Simulation summary

ordered Sb2S1.5Te1.5 [Cm, #8] was studied in rev-vdW-DF2 (remark: doubtful: the gap is so narrow that the bands may be inverted), where its directional harmonic mean hole mass ⟨1/m_h*⟩⁻¹ equals 0.151 m0.
Within r2SCAN, a sheet of Mo2TeSSe2 is found to have a directional harmonic mean hole mass ⟨1/m_h*⟩⁻¹ of 0.616 m0 and a mixing enthalpy ΔH_mix with respect to MoSSe and MoTeSe in the same 2D structure of 1.887 meV atom⁻¹.
A nanosheet of gamma-InSe (3 layers) was studied in LDA, where its directional harmonic mean hole mass ⟨1/m_h*⟩⁻¹ equals 1.437 m0.
Sn3SiO8 [P2/m] was studied in rVV10, where its directional harmonic mean hole mass ⟨1/m_h*⟩⁻¹ equals 1.642 m0.
ordered InTe0.5Se0.5 [R3m, #160] was studied in r2SCAN+rVV10, where its directional harmonic mean hole mass ⟨1/m_h*⟩⁻¹ equals 0.120 m0.
Within PBE, ordered NaTa0.5Nb0.5O3 [P4mm, #99] (remark: doubtful) is found to have a directional harmonic mean hole mass ⟨1/m_h*⟩⁻¹ of 1.701 m0.
Within PBE, ZnPtO2 [P4/nmm, #129] (remark: doubtful) is found to have a directional harmonic mean hole mass ⟨1/m_h*⟩⁻¹ of 2.771 m0.
A nanosheet of MnCdCl4 [C2/m, #12] (2 layers) was studied in rev-vdW-DF2 (remark: doubtful), where its directional harmonic mean hole mass ⟨1/m_h*⟩⁻¹ equals 1.604 m0.
ordered RbBSe1.25S1.75 [P1, #1] was studied in r2SCAN, where its directional harmonic mean hole mass ⟨1/m_h*⟩⁻¹ equals 1.322 m0 and its mixing energy relative to RbBSe3 and RbBS3 in the P21/c structure equals -6.110 meV atom⁻¹.
Within PBEsol, ordered Al0.375In0.375Ga0.25P0.25As0.75 [Pm, #6] is found to have a directional harmonic mean hole mass ⟨1/m_h*⟩⁻¹ of 0.144 m0 and a mixing energy relative to In3GaPAs3 and Al3GaPAs3 in the Pm structure of 7.538 meV atom⁻¹.
ordered AgCl0.6Br0.4 [Immm, #71] was studied in PBE (remark: doubtful), where its directional harmonic mean hole mass ⟨1/m_h*⟩⁻¹ equals 0.608 m0.
Within PBEsol, ordered Al0.6In0.2Ga0.2As [Pm, #6] is found to have a directional harmonic mean hole mass ⟨1/m_h*⟩⁻¹ of 0.164 m0 and a mixing energy relative to In4GaAs5 and Al4GaAs5 in the Cm structure of 5.652 meV atom⁻¹.
ordered AgAl0.25Ga0.75SeTe [C2, #5] was studied in PBE, where its directional harmonic mean hole mass ⟨1/m_h*⟩⁻¹ equals 0.160 m0.
A sheet of InGaSe2 was studied in PBEsol+D3 (remark: doubtful), where its directional harmonic mean hole mass ⟨1/m_h*⟩⁻¹ equals 2.815 m0.
alpha-SnSe [Pnma, #62] was studied in rev-vdW-DF2, where its directional harmonic mean hole mass ⟨1/m_h*⟩⁻¹ equals 0.453 m0. Measurements on SnSe (Pnma) find a hole mass of 0.35 m_e (photoemission).
Within PBEsol+D3, AlGa2P2As [P3m1, #156] is found to have a directional harmonic mean hole mass ⟨1/m_h*⟩⁻¹ of 0.179 m0.
Within PBEsol, ordered AlAs0.6Sb0.4 [Cm, #8] (remark: doubtful) is found to have a directional harmonic mean hole mass ⟨1/m_h*⟩⁻¹ of 0.212 m0.
Mg3ZnTeSe3 [Imma] was studied in PBEsol (remark: doubtful), where its directional harmonic mean hole mass ⟨1/m_h*⟩⁻¹ equals 0.531 m0.
InAl3Sc2N6 [C2/m, #12] was studied in SCAN (remark: doubtful), where its directional harmonic mean hole mass ⟨1/m_h*⟩⁻¹ equals 0.612 m0.
Au6SbAsS6 [R3, #146] was studied in PBEsol, where its directional harmonic mean hole mass ⟨1/m_h*⟩⁻¹ equals 0.594 m0 and its mixing energy relative to Au3AsS3 and Au3SbS3 in the R3c structure equals 2.686 meV atom⁻¹.
A nanosheet of ordered Sn0.25Ge0.75O was studied in PBEsol (remark: doubtful), where its directional harmonic mean hole mass ⟨1/m_h*⟩⁻¹ equals 1.237 m0.
GaIn5P3As3 [Cm, #8] was studied in revPBE (remark: doubtful: the gap is so narrow that the bands may be inverted), where its directional harmonic mean hole mass ⟨1/m_h*⟩⁻¹ equals 0.076 m0.
BiSb3SSe5 [Cm, #8] was studied in PBE+D3 (remark: doubtful: the gap is so narrow that the bands may be inverted), where its directional harmonic mean hole mass ⟨1/m_h*⟩⁻¹ equals 0.312 m0.
Li3Na3Cl4I2 [P2/m, #10] was studied in PBEsol, where its directional harmonic mean hole mass ⟨1/m_h*⟩⁻¹ equals 0.621 m0, its Hill-averaged shear modulus G_H equals 14.35 GPa and its Young's modulus E in the Hill approximation equals 36.34 GPa.
ordered In0.2Ga0.4Al0.4Sb [R3m, #160] was studied in r2SCAN, where its directional harmonic mean hole mass ⟨1/m_h*⟩⁻¹ equals 0.084 m0.
Mg3Zn2CdTe6 [P31m] was studied in r2SCAN, where its directional harmonic mean hole mass ⟨1/m_h*⟩⁻¹ equals 0.338 m0 and its mixing energy relative to MgZnTe2 and MgCdTe2 in the P3m1 structure equals -3.877 meV atom⁻¹.
Within PBE, a nanosheet of PtSeTe is found to have a directional harmonic mean hole mass ⟨1/m_h*⟩⁻¹ of 0.884 m0.
Within LDA, ordered Si0.75Ge2.25N4 [P1, #1] (remark: doubtful) is found to have a directional harmonic mean hole mass ⟨1/m_h*⟩⁻¹ of 1.468 m0.
SnSi2Ge3C6 [Cm, #8] was studied in GFN1-xTB (tight binding), where its directional harmonic mean hole mass ⟨1/m_h*⟩⁻¹ equals 0.978 m0 and its mixing energy relative to SnSi5C6 and SnGe5C6 in the Cm structure equals -65.17 meV atom⁻¹.
Within LDA, ordered W0.75Mo0.25S1.5Se0.5 [Cm, #8] is found to have a directional harmonic mean hole mass ⟨1/m_h*⟩⁻¹ of 0.705 m0.
HgSbAsO6 [P312, #149] was studied in WC, where its directional harmonic mean hole mass ⟨1/m_h*⟩⁻¹ equals 1.002 m0.
Within PBE, HgCaCs2F6 [Fm-3m, #225] is found to have a directional harmonic mean hole mass ⟨1/m_h*⟩⁻¹ of 1.716 m0, a Hill-averaged shear modulus G_H of 18.75 GPa, a Young's modulus E in the Hill approximation of 49.83 GPa, a frequency of the highest optical mode at Γ in the computed cell of 427.5 cm⁻¹ and a mixing energy relative to CsHgF3 and CsCaF3 in the Pm-3m structure of 1.873 meV atom⁻¹.